HSE06 predicts that BaLi2O2 [I41/amd] has a mean atomic volume of 15.7 Å^3/atom.

HSE06 gives NaNbO3 (sodium niobate) [P4mm, no. 99] a D_calc of 4.414 g/cm3, a mean nearest-neighbour (NN) spacing of 2.022 angstrom, a lattice parameter a of 3.902 angstrom, a unit-cell parameter c of 4.049 angstrom and a mean separation ⟨d⟩ between sodium and its 12 closest neighbors of 2.812 angstrom. When NaNbO3 (natroniobite) is measured, the density is 4.4 g/cm³ (natural mineral).

GGA-PBEsol gives rutile-type tungsten dioxide an E_form of -1.97 eV atom⁻¹. As measured, WO2 (P21/c) has a formation enthalpy of -589.6 kJ/mol (298 K, Kubaschewski thermochemical tables).

AM05 predicts that Sc3InS6 [R3] (remark: doubtful: it includes the strain energy of another functional's geometry) has an E_form of -1.58 eV atom⁻¹.

MACE-MPA-0 (machine-learned potential) gives intermetallic Zr2Ti2IrCu [Pmm2, no. 25] (2 + 2 superlattice) an E_form of -0.34 eV atom⁻¹.

r²SCAN predicts that intermetallic Ca2Pt2Zn [Immm, no. 71] has an E_form of -0.95 eV atom⁻¹.

r²SCAN+D3(BJ) predicts that intermetallic Nb3Ta2Mo2 [R-3m, no. 166] has a calculated E_gap of 0.00 eV.

HSE06 gives Sc3LaAs2P2 [Cmmm, no. 65] (1 + 1 superlattice) (remark: doubtful: it includes the strain energy of another functional's geometry) an E_form of -1.62 eV atom⁻¹.

r²SCAN predicts that Ti2SeS [P-6m2, no. 187] (3 + 3 superlattice) has a D_calc of 5.375 g/cm3, a mean nearest-neighbour (NN) spacing of 2.524 angstrom, a lattice parameter a of 3.348 angstrom, a unit-cell parameter c of 19.74 angstrom, a mean separation ⟨d⟩ between selenium and its 6 closest neighbors of 2.587 angstrom and a mean separation ⟨d⟩ between sulfur and its 6 closest neighbors of 2.490 angstrom.

r²SCAN+rVV10 gives beta-dichromium nitride [P-31m, no. 162] an E_form of -0.31 eV atom⁻¹. In experiments on it, the formation enthalpy is -25.2 kcal/mol, or -0.364 eV/atom (hexagonal).

MACE-MPA-0 (machine-learned potential) predicts that intermetallic Zr4IrCu [P4/mmm, no. 123] has a mean atomic volume of 19.5 Å^3/atom.

PET-OMat-S (machine-learned potential) predicts that the gadolinium iridium rhodium carbide Gd2Ir3Rh3C2 [R-3m, no. 166] (1 + 1 superlattice) has an E_form of -0.37 eV atom⁻¹.

r²SCAN+rVV10 predicts that the cesium rubidium magnesium antimonide CsRbMg2Sb2 [P4mm, no. 99] has an E_form of -0.73 eV atom⁻¹.

r²SCAN gives TaTi [Pmma] (2 + 2 superlattice) a D_calc of 10.68 g/cm3, a mean nearest-neighbour (NN) spacing of 2.716 angstrom, a lattice parameter a of 8.169 angstrom, a b-axis length of 2.759 angstrom, a unit-cell parameter c of 9.467 angstrom and a mean separation ⟨d⟩ between titanium and its 11 closest neighbors of 2.922 angstrom.

HSE12 gives intermetallic Ag2CuNiIn4 [P-6m2, no. 187] (1 + 1 superlattice) a calculated E_gap of 0.00 eV.

r²SCAN predicts that the hafnium zirconium titanium germanide HfZrTi2Ge8 [Pmm2, no. 25] (2 + 2 superlattice) has an E_form of -0.48 eV atom⁻¹.